Simulation summary

WMo3Te2Se6 [#187] was studied in r2SCAN+rVV10, where its distance to the next valence band equals 1.09 eV.
Within r²SCAN, cesium magnesium phosphate (CsMgPO4) [#14] is found to have a mean electron mass of 0.47 m_e.
GeAt2 [#166] was studied in r2SCAN+rVV10 shifted to the HSE06 gap, where its theoretical onset above band gap equals 0.31 eV, its onset of direct absorption at 10 per μm equals 2.52 eV, its direct absorption at 589 nm equals 1.1 per μm and its efficiency of an ideal solar cell 0.5 μm thick by direct absorption equals 20.0 %.
La6Au5In [#71] was studied in r²SCAN, where its interband ε2 (0.5 eV) equals 75, its interband ε2 (0.75 eV) equals 42, its interband ε2 (1 eV) equals 29, its interband ε2 (1.25 eV) equals 24, its interband ε2 (1.5 eV) equals 20 and its interband ε2 (2 eV) equals 16.
BaMnF6 [#166] was studied in r2SCAN + spin-orbit coupling, where its magnetic anisotropy constant equals -0.072 MJ/m³, its magnetic anisotropy energy equals -0.049 meV per magnetic atom and its spin magnetisation equals 0.32 T.
PtNb8S20 [C2/m] was studied in r2SCAN+rVV10, where its mean Bader charge (Pt) equals 0.15 e, its mean Bader charge (Nb) equals 1.80 e and its mean Bader charge (S) equals -0.73 e.
In the lab, C4H10Cl2N6O4Zn (P21/c) shows a volume of 10.23 Å³/atom (diffraction). Within r2SCAN+rVV10, C4H10Cl2N6O4Zn [#14] is found to have a volume of 9.9 Å³/atom.
Within r²SCAN, KErP2S7 [P21/c] is found to have an elastic constant (C11) of 34.8 GPa, an elastic constant (C12) of 14.1 GPa, an elastic constant (C13) of 14.0 GPa, an elastic constant (C22) of 36.9 GPa, an elastic constant (C23) of 14.1 GPa and an elastic constant (C33) of 63.7 GPa.
Within r²SCAN, Ba5HfN4F2 [Amm2] is found to have an electrons per atom (filled shells, F 2p) of 5.7 and a band centre from the valence band top (filled shells, F 2p) of -6.07 eV.
SeS2 [C2] was studied in r2SCAN+rVV10, where its elastic constant (C44) equals 8.7 GPa, its elastic constant (C55) equals 23.8 GPa, its elastic constant (C66) equals 3.4 GPa, its elastic constant (C15) equals -10.0 GPa, its elastic constant (C25) equals 2.2 GPa and its elastic constant (C35) equals -32.8 GPa.
Sc3Pd4Sn [#123] was studied in r²SCAN, where its shear modulus equals 32.4 GPa, its Young's modulus equals 89.5 GPa, its Poisson ratio equals 0.38, its density equals 7.94 g/cm³, its hydrostatic bulk modulus equals 125 GPa and its universal anisotropy index equals 1.5.
TiRh6Ir [Fm-3m] was studied in r²SCAN, where its states at Fermi level with spin-orbit coupling equals 0.75 per eV per atom and its cohesive energy with spin-orbit coupling equals 5.70 eV/atom.
Within r²SCAN, Lu2Ni3Si5 [#72] is found to have a mean Bader basin volume (Lu) of 13.7 Å³, a mean Bader basin volume (Ni) of 14.2 Å³ and a mean Bader basin volume (Si) of 14.7 Å³.
V2OF5 [P1] was studied in r2SCAN+U, where its net moment equals 0.38 μB/atom.
Within r²SCAN, CaTi2Rh3 [P4/mmm] (remark: metallic, and in good metals electrons carry most of the heat) is found to have a bulk over shear modulus of 2.48, a longitudinal sound speed of 5.21 km/s, a transverse sound speed of 2.67 km/s, a mean sound speed of 2.99 km/s, a Debye temperature of 349 K and a minimum lattice thermal conductivity of 0.90 W/(m K).
When Bi2Ti4O11 (C2/c) is measured, the optical gap is 3.24 eV (monoclinic, powder, UV-Vis diffuse reflectance). Within r2SCAN + spin-orbit coupling, bismuth tetratitanate (Bi2Ti4O11) [#15] is found to have a r2SCAN gap with the coupling of 2.55 eV.
Within r²SCAN, MgCuSn2P4 [#82] is found to have a reflectance (450 nm) of 32 %, a reflectance (550 nm) of 34 %, a reflectance (633 nm) of 28 % and a reflectance (650 nm) of 26 %.
Within r²SCAN, TlBeScS3 [Cmcm] is found to have a nearest neighbours (Be–S) of 2.09 Å, a nearest neighbours (Sc–S) of 2.57 Å and a nearest neighbours (Tl–S) of 3.23 Å.
NaTl3Np3S8 [#166] was studied in r2SCAN+rVV10, where its other spins edge below the valence band top equals 0.00 eV and its other spins edge above the conduction band bottom equals 0.11 eV.
WMo2Te2Se4 [#156] was studied in r2SCAN shifted to the HSE06 gap + spin-orbit coupling, where its refractive index at 589 nm (across c) equals 4.63 and its refractive index at 589 nm (along c) equals 3.47.
LuSnSbO6 [P312] was studied in r²SCAN, where its energy of formation equals -2.33 eV/atom.
Cs2NaWCl6 [#225] was studied in r2SCAN+U+rVV10, where its energy of formation equals -1.86 eV/atom.
Rb2AuVS4 [#70] was studied in r2SCAN+rVV10, where its energy above hull equals 35 meV/atom, its cohesive energy equals 3.90 eV/atom, its density equals 4.21 g/cm³ and its formation energy with spin-orbit coupling equals -1.060 eV/atom.
Within r²SCAN, Ac2AgSbO6 [#12] is found to have an energy above hull of 35 meV/atom, a cohesive energy of 5.43 eV/atom, a density of 8.51 g/cm³ and a formation energy with spin-orbit coupling of -2.469 eV/atom.
Within r²SCAN, BaSn2O3 [#15] is found to have a volume of 20.9 Å³/atom.
Ba2GaTiTe5 [#36] was studied in r2SCAN+rVV10, where its shear modulus equals 18.2 GPa, its Young's modulus equals 46.2 GPa, its Poisson ratio equals 0.27, its density equals 5.67 g/cm³, its hydrostatic bulk modulus equals 32.7 GPa and its universal anisotropy index equals 1.0.
Rh2AgZn9 [#123] was studied in r²SCAN, where its field gradient Vzz (Ag) equals 1.85 ×10²¹ V/m² and its field gradient's asymmetry (Ag) equals 0.00.
Within r2SCAN+rVV10 shifted to the HSE06 gap, Ag2CuBr4 [#121] is found to have a refractive index at long wavelengths of 2.22, an electronic permittivity of 4.91, a refractive index at 589 nm of 1.82, a birefringence at long wavelengths of 0.255, a birefringence at 589 nm of 0.060 and an onset of direct absorption at 1 per μm of 1.59 eV.
Within r²SCAN, MnPd4PtAs [#123] is found to have a reflectance (450 nm) of 57 %, a reflectance (550 nm) of 60 %, a reflectance (633 nm) of 62 % and a reflectance (650 nm) of 62 %.
Rb2YInI6 [#146] was studied in r2SCAN+rVV10, where its density equals 4.11 g/cm³.
C10H8CoN14 [C2/c] was studied in r2SCAN+rVV10, where its electrons per atom (filled shells, Co 3d) equals 7.2, its band centre from the valence band top (filled shells, Co 3d) equals -1.91 eV, its electrons per atom (filled shells, C 2p) equals 2.1, its band centre from the valence band top (filled shells, C 2p) equals -5.70 eV, its electrons per atom (filled shells, N 2p) equals 3.4 and its band centre from the valence band top (filled shells, N 2p) equals -4.48 eV.
Within r²SCAN, SrYRh2Zn [#44] is found to have a shear modulus of 30.6 GPa, a Young's modulus of 82.2 GPa, a Poisson ratio of 0.34, a density of 7.09 g/cm³, a hydrostatic bulk modulus of 85.8 GPa and a universal anisotropy index of 0.58.